Within GGA-PBEsol, potassium fluoride in Fm-3m, no. 225 is found to have a computed energy band gap of 6.13 eV. As measured, it has a band gap of 10.8 eV.
vacancy-ordered double perovskite cesium tin(IV) chloride (+2% biaxial strain in (001), no Poisson relaxation) was studied in GGA-PBE, where its computed energy band gap equals 2.69 eV. In the lab, unstrained Cs2SnCl6 (vacancy-ordered double perovskite, Fm-3m) shows a band gap of 3.9 eV.
ordered CoGe0.125Si0.875 in R3, no. 146 was studied in GGA-PBE, where its computed energy band gap equals 0.00 eV.
Within HSE06@PBE, zinc telluride in P6_222, no. 180 is found to have a computed energy band gap of 1.28 eV. In the lab, ZnTe (F-43m) shows a band gap of 2.39 eV (2 K).
Within HSEsol, MoSTe in R3m, no. 160 (+2.4% biaxial strain in (0001), no Poisson relaxation) is found to have a computed energy band gap of 0.76 eV.
SrCaRu2O6 in Fm-3m, no. 225 was studied in GGA-PBE, where its computed energy band gap equals 0.00 eV.
ordered Zr0.5Ti0.5Si in Pmc2_1, no. 26 ([001] axis strained uniaxially by +1%) was studied in GGA-PBE, where its computed energy band gap equals 0.00 eV.
2H-Si0.5Ge0.5 (-2.4% biaxial strain in (0001), no Poisson relaxation) was studied in GW (G₀W₀@PBE), where its computed energy band gap equals 0.81 eV. In experiments on Si0.5Ge0.5 (alloy, amorphous), the optical gap is 1.45 eV (film, hydrogenated a-Si,Ge:H, about 50 at.% Ge, glow discharge, Tauc plot).
Within GW (G₀W₀@PBE), CuAu-ordered Ga0.5Al0.5As is found to have a computed energy band gap of 1.86 eV.
MgHgZn2S4 in P3m1 (P3m1 order with 40% unlike pairs) was studied in mBJ, where its computed energy band gap equals 2.14 eV.
RuCo in R-3m, no. 166 was studied in SCAN (remark: not the ground state), where its computed energy band gap equals 0.00 eV.
Te in Pm-3m (+1.5% biaxial strain in the (110) plane) was studied in GGA-PBEsol, where its computed energy band gap equals 0.00 eV. In experiments on unstrained Te (P3121), the band gap is 0.33 eV.
Within GW (G₀W₀@PBE), SZO in Pm-3m, no. 221 (fixed BaZrO3 cell) is found to have a computed energy band gap of 4.68 eV.
Within GGA-PBEsol, CuGaSn2O6 in Pmm2, no. 25 (fixed CuInSn2O6 cell) is found to have a computed energy band gap of 0.00 eV.
Co3Cu2 in Immm, no. 71 ([100] axis strained uniaxially by -1.6%) was studied in DFT-LDA, where its computed energy band gap equals 0.00 eV.
Within DFT-LDA, PdAu2Sn2Sb in P-4m2, no. 115 is found to have a computed energy band gap of 0.00 eV.
Within HSE, YGaN2 in P3m1, no. 156 is found to have a computed energy band gap of 2.22 eV.
A 2D sheet of GeBiInS4 was studied in GGA-PBEsol, where its computed energy band gap equals 0.25 eV.
Within LDA (VWN), PdNiSi in P3m1 (+1.5% uniaxial strain along [1-100]) is found to have a computed energy band gap of 0.00 eV.
ZrSi5N8 in Pm, no. 6 was studied in rev-vdW-DF2, where its computed energy band gap equals 2.52 eV.
ordered Ge0.25Si0.75 in P3m1, no. 156 (at 8 GPa) was studied in GFN1-xTB (tight binding) (remark: doubtful: the gap is so narrow that the bands may be crossed or inverted), where its computed energy band gap equals 0.03 eV.
Within GW (G₀W₀@PBE), ordered AlP0.5As0.5 in P3m1, no. 156 is found to have a computed energy band gap of 2.42 eV.
Within r²SCAN, a 2D sheet of yttrium oxybromide (fixed SbOBr cell) is found to have a computed energy band gap of 5.45 eV.
Within vdW-DF2, In7AlP3Sb5 in P3m1, no. 156 (+2.4% (0001) biaxial strain) is found to have a computed energy band gap of 0.00 eV.